Computed values

WC predicts that gray antimony (Sb) has an average DOS within approximately ±0.2 eV of the Fermi level of 0.073 states/eV per atom.

AM05 predicts that orthorhombic NiGe (space group Pnma) has an average DOS within approximately ±0.2 eV of the Fermi level of 0.319 states/eV per atom.

rSCAN gives Pd (space group Fm-3m) (-1.6% uniaxial strain along [111]) an average DOS within approximately ±0.2 eV of the Fermi level of 2.120 states/eV per atom, an average vF of 2.973 10⁵ m/s, a direction-averaged ωp of 7.394 eV, an unscreened plasma energy in the basal plane of 7.243 eV, a Drude plasma frequency for light polarized along c of 7.687 eV and a mean ρ0 × λ over crystal directions of 4.348 10⁻¹⁶ Ω m². In experiments on unstrained Pd (Fm-3m), the plasma energy is 5.5 eV, the plasma energy is 6.5 eV (crystalline, Drude range up to 0.16 eV, damping 0.16 eV, optical) and the plasma energy is 5.46 eV (Drude fit by eye to infrared optical constants).

LDA gives ordered PbGe₀.₇₅Sn₀.₂₅ (space group P3m1) an average DOS within approximately ±0.2 eV of the Fermi level of 0.285 states/eV per atom, a polycrystalline shear modulus in the Voigt-Reuss-Hill approximation of 18.55 GPa, a polycrystalline Young's modulus (Hill) of 48.77 GPa, an elastic stiffness coefficient c11 of 67.28 GPa, an elastic stiffness coefficient c12 of 34.39 GPa and an elastic stiffness coefficient c13 of 27.55 GPa.

r2SCAN+rVV10 predicts that WTi₃ (space group Cmcm) has an average DOS within approximately ±0.2 eV of the Fermi level of 1.399 states/eV per atom.

LDA (VWN) gives TlAuMg₄ (space group I422) an average DOS within approximately ±0.2 eV of the Fermi level of 0.346 states/eV per atom.

HSE06 gives TaNbMoP3 (space group R3) an average DOS within approximately ±0.2 eV of the Fermi level of 0.334 states/eV per atom.

WC predicts that Sn₅Mg (space group P6̄2m) has an average DOS within approximately ±0.2 eV of the Fermi level of 0.495 states/eV per atom.

LDA predicts that NiPt (space group R3̄m) has an average DOS within approximately ±0.2 eV of the Fermi level of 1.653 states/eV per atom, an average vF of 3.109 10⁵ m/s, a spin polarization around the Fermi energy of -59.49 % and a maximum atom-resolved spin moment of 0.734 μ_B. Experimentally, Ni0.5Pt0.5 (alloy, Fm-3m) has an ordered moment of 0.28 μB (for Ni, magnetic diffuse neutron scattering).

WC gives PdFeZr₄ (space group P4/mmm) an average DOS within approximately ±0.2 eV of the Fermi level of 1.054 states/eV per atom, a spin polarization around the Fermi energy of -8.89 % and a maximum atom-resolved spin moment of 1.092 μ_B.

rev-vdW-DF2 predicts that HfTaIn4 (space group P4/mmm) (+1% biaxial strain in the (001) plane) has an average DOS within approximately ±0.2 eV of the Fermi level of 0.500 states/eV per atom, a strain energy of 2.356 meV/atom and an average in-plane stress (tensile positive) of 1.591 GPa.

PBEsol gives ZnPt₃CaSr (space group R3m) (at 15 GPa) an average DOS within approximately ±0.2 eV of the Fermi level of 0.254 states/eV per atom.